costibite CoSbS in Pmn21 by r2SCAN -> bulk over shear modulus 1.39, longitudinal sound speed 5.80 km/s, transverse sound speed 3.52 km/s, mean sound speed 3.89 km/s, Debye temperature 450 K, minimum lattice thermal conductivity 1.1 W/(m K) [measured: CoSbS (orthorhombic Pbca): Debye temperature 426 K (single crystal, calorimetric, heat capacity); CoSbS (phase not stated): longitudinal speed of sound 5878 m/s (ultrasonic), transverse speed of sound 3542 m/s (ultrasonic)]
Cd₈Pt₄Ca₃ in Fm3̄m, no. 225 by r2SCAN (remark: metallic, and in good metals electrons carry most of the heat) -> bulk over shear modulus 3.24, longitudinal sound speed 3.57 km/s, transverse sound speed 1.67 km/s, mean sound speed 1.88 km/s, Debye temperature 204 K, minimum lattice thermal conductivity 0.51 W/(m K)
C₁₂H₂₄AgI₃S₆ in C2/m, no. 12 by r2SCAN+rVV10 -> bulk over shear modulus 1.79, longitudinal sound speed 2.88 km/s, transverse sound speed 1.63 km/s, mean sound speed 1.81 km/s, Debye temperature 235 K, minimum lattice thermal conductivity 0.65 W/(m K)
CsTeF₅ in Pnma, no. 62 by r2SCAN -> bulk over shear modulus 2.23, longitudinal sound speed 2.26 km/s, transverse sound speed 1.20 km/s, mean sound speed 1.34 km/s, Debye temperature 147 K, minimum lattice thermal conductivity 0.35 W/(m K)
monoclinic Tm₂O₃ by r2SCAN -> bulk over shear modulus 2.18, longitudinal sound speed 5.29 km/s, transverse sound speed 2.82 km/s, mean sound speed 3.15 km/s, Debye temperature 400 K, minimum lattice thermal conductivity 1.1 W/(m K) [measured: Tm2O3 (Ia-3): mean speed of sound 3.03 km/s (polycrystal, 96% dense); Tm2O3 (Mn2O3 type, Ia-3): longitudinal speed of sound 5.008 km/s (polycrystal, 293 K, 96% dense, resonance), transverse speed of sound 2.715 km/s (polycrystal, 293 K, 96% dense, resonance), Debye temperature 365.6 K (polycrystal, 293 K, from elastic constants, 96% dense)]
C22H32Na2O16 in P-1 by r2SCAN+rVV10 -> bulk over shear modulus 2.40, longitudinal sound speed 4.76 km/s, transverse sound speed 2.46 km/s, mean sound speed 2.76 km/s, Debye temperature 394 K, minimum lattice thermal conductivity 1.2 W/(m K)
Al₃GaP₄ in P4̄3m, no. 215 by r2SCAN -> bulk over shear modulus 1.70, longitudinal sound speed 7.59 km/s, transverse sound speed 4.36 km/s, mean sound speed 4.84 km/s, Debye temperature 527 K, minimum lattice thermal conductivity 1.2 W/(m K)
Sn₃InLa₄ in Pmm2, no. 25 by r2SCAN (remark: metallic, and in good metals electrons carry most of the heat) -> bulk over shear modulus 1.91, longitudinal sound speed 3.83 km/s, transverse sound speed 2.13 km/s, mean sound speed 2.37 km/s, Debye temperature 221 K, minimum lattice thermal conductivity 0.44 W/(m K)